Q: What does hybrid DFT (HSE06) give for WHfVO6 (P312, no. 149) (remark: not the ground state)?
A: The total magnetic moment per atom is 0.3 μB per atom.

Q: What does MS1 give for ScVO2Cl2 (Pmm2, no. 25)?
A: The total magnetic moment per atom is 0.3 μB per atom.

Q: What does DFT-PBEsol give for Y2MnCo2 (Immm, no. 71)?
A: The total magnetic moment per atom is 0.6 μB per atom.

Task: estimate the DFT (LDA) result for LaFe2 (Fd-3m, no. 227).
Answer: total magnetic moment per atom 1.0 μB per atom

Q: What does MN15-L give for Ba2FeTaO6 (Fm-3m, no. 225) (remark: not the ground state)?
A: The total magnetic moment per atom is 0.5 μB per atom.

Q: What does r2SCAN+rVV10 give for Sc3CoPd2Ag3Zn3 (Imm2, no. 44)?
A: The total magnetic moment per atom is 0.1 μB per atom.

Task: estimate the DFT (LDA) result for quaternary Heusler CrFeCoGa.
Answer: total magnetic moment per atom 0.5 μB per atom
In experiments on it, the saturation moment per atom is 0.5175 μB (cubic quaternary Heusler, LiMgPdSn type, 8 K, magnetisation isotherm).

Task: estimate the rVV10 result for ZrVSe4 (C2/m, no. 12).
Answer: total magnetic moment per atom 0.2 μB per atom

Q: What does DFT (LDA) give for FePdPt2 (P4/mmm, no. 123) (+1.5% uniaxial strain along [110])?
A: The total magnetic moment per atom is 1.0 μB per atom.

Q: What does BEEF-vdW give for Fe2PdPt (I-4m2, no. 119)?
A: The total magnetic moment per atom is 1.7 μB per atom.

Task: estimate the WC result for NiAu (P4/nmm) (at 2 GPa).
Answer: total magnetic moment per atom 0.3 μB per atom

Q: What does DFT (r2SCAN) give for Pt3Ni2Au (P4/mmm, no. 123) (at 2.5 GPa)?
A: The total magnetic moment per atom is 0.5 μB per atom.